First-principles data

tantalum nickel sulfide (Ta2NiS6) (space group #162) by r2SCAN+rVV10 -> bulk modulus 43 GPa
Li4Sr4Sb3As (space group #6) by r2SCAN+rVV10 -> net moment 0.00 μB per atom
eta-Ta2N3, (1 0 0) facet by RPBE -> adsorption energy of H by RPBE -0.90 eV
cadmium zinc telluride (Cd4ZnTe5) (space group #160) by r2SCAN+rVV10 -> bulk modulus 44 GPa
calcium magnesium sulfide (CaMgS2) (space group #156) by r2SCAN+rVV10 -> energy of formation -1.94 eV per atom
CsIn2GaTh3Te3 (space group C2/m) by r2SCAN+rVV10 -> energy of formation -1.01 eV per atom
Nd3SbTe3 (space group #198) by DFT-PBEsol -> mean surface energy of the equilibrium shape 0.72 J/m², flatness of the equilibrium shape 1, elongation of the equilibrium shape 1, sphericity of the equilibrium shape 0.98, formation energy of a 5 nm particle -1.245 eV per atom
Rb3GdMgHfO6 (space group C2) by DFT-r2SCAN (remark: the magnetic order is undecided) -> largest atomic moment 6.85 μB, magnetisation 0.43 T, lead of parallel spins over the best other order 0.0 meV per magnetic atom
Ti13Nb4O4N15 (space group #164), spin-unpolarized by DFT-r2SCAN -> energy of formation -1.94 eV per atom
cubic perovskite strontium zirconium trioxide, (1 0 0) facet by band alignment in G0W0 (on r2SCAN's bands) (remark: about 1.3 eV more on a face of like energy; the crystal distorts in a learned potential) -> electron affinity by G0W0 at the most stable face 0.49 eV
cesium trichlorotitanate(III) (space group #221) by r2SCAN+U -> energy of formation -2.07 eV per atom [observed: CsTiCl3 (P63/mmc): formation enthalpy -245.7 kcal/mol]
silver orthothioarsenite (space group #161) by DFT-r2SCAN -> net moment 0.00 μB per atom
LaYCu2O2Se2 (space group Pmma) by DFT-HSE06 -> calculated least direct gap 2.36 eV, calculated band gap with spin-orbit coupling 2.28 eV, density 6.49 g/cm³, energy above competing phases 6 meV/atom
PbHf3N2 (space group P63/mmc), (10-12) surface by DFT-r2SCAN -> work function 3.49 eV
hafnium zirconate (space group #4) by DFT-r2SCAN -> volume 11.3 Å³ per atom
strontium copper zinc oxide (Sr7Cu16ZnO24) (space group #25) by r2SCAN+U -> volume 12.9 Å³ per atom
dibarium ferrite (space group #66) by r2SCAN+U -> energy above competing phases 25 meV/atom
titanium monoantimonide (space group #198) by DFT-r2SCAN -> energy of formation -0.53 eV per atom [observed: TiSb (P63/mmc): formation enthalpy -127 kJ/mol (give or take 0.025, at 298 K, by direct synthesis calorimetry)]
W2OsN (space group P-6m2) by DFT-r2SCAN -> volume 12.6 Å³ per atom
copper tungsten oxide (Cu2WO4) (space group #5) by DFT-HSE06 -> calculated least direct gap 2.96 eV [observed: Cu2WO4 (P1): band gap 1.97 eV (powder, diffuse reflectance)]
sodium vanadium oxide (Na11V4O16) (space group #6) by r2SCAN+U -> volume 15.3 Å³ per atom
Ni10Pd6B (space group Im-3m), (211) surface by DFT-r2SCAN -> surface energy 1.83 J/m²
BaCaSiO4 (space group #19) by DFT-r2SCAN -> energy of formation -3.28 eV per atom
Na4CuSc2In3ZrS12 (space group C2/m), (223) surface by r2SCAN+rVV10 -> surface energy 0.53 J/m²